First-principles data

Be2SiO4 in R-3 by r2SCAN -> formation energy -3.01 eV/atom; vs experiment: formation enthalpy = -2117 kJ/mol (298 K, NIST-JANAF thermochemical tables)
ErPO4 in I41/amd by SCAN -> formation energy -3.34 eV/atom; vs experiment: formation enthalpy = -1985 kJ/mol (powder, 298 K, oxide-melt drop solution calorimetry)
EuMg2Sb2 in P-3m1 by r2SCAN0 -> formation energy -1.02 eV/atom
tetragonal SrO$_2$ (strontium peroxide) in I4/mmm, no. 139 by optB86b-vdW -> formation energy -2.12 eV/atom; vs experiment: formation enthalpy = -154 kcal/mol (298 K)
B20 PtAl in P2$_1$3, no. 198 by BEEF-vdW, with its ensemble's spread -> formation energy -1.01 eV/atom; vs experiment: formation enthalpy = -199.9 kJ/mol (quoted from the de Boer and Pretorius compilations)
HoRh2 in Fd-3m by r2SCAN0 -> formation energy -0.95 eV/atom
B12 H10 O24 Zn1 in #14 by vdW-DF3-opt2 -> formation energy -2.04 eV/atom
monoclinic Na$_2$B$_8$O$_{13}$ (disodium octaborate) in P2$_1$/c, no. 14 by MACE-MPA-0 (a learned potential that was trained on PBE), at its own relaxed structure and not DFT's -> formation energy -2.37 eV/atom; vs experiment: formation enthalpy = -5902.8 kJ/mol (298 K)
NaCrSi$_2$O$_6$ pyroxene by RPBE -> formation energy -2.30 eV/atom
tetragonal LaNiO$_2$ in P4/mmm, no. 123 by vdW-DF-cx -> formation energy -2.31 eV/atom
rock-salt indium monotelluride by B3LYP -> formation energy -0.33 eV/atom; vs experiment: InTe (I4/mcm): formation enthalpy = -17.2 kcal/mol (298 K)
monoclinic Ba$_2$GaSe$_4$ in P2$_1$/c, no. 14 by PBE -> formation energy -1.45 eV/atom
Pt5Se4 in P21/c by LDA -> formation energy -0.34 eV/atom; vs experiment: formation enthalpy = -241.67 kJ/mol
orthorhombic Cr$_7$C$_3$ (heptachromium tricarbide) in Pnma, no. 62 by PBE0 -> formation energy 0.30 eV/atom; vs experiment: formation enthalpy = -149.2 kJ/mol (298 K, adiabatic oxygen combustion calorimetry)
rhombohedral Ba$_3$Cr$_2$O$_8$ (barium chromate(V)) in R$\bar{3}$m, no. 166 by r2SCAN -> formation energy -2.73 eV/atom
Pd2Ga in Pnma by RPBE -> formation energy -0.61 eV/atom; vs experiment: formation enthalpy = -193 kJ/mol (give or take 0.021, by high-temperature direct synthesis calorimetry)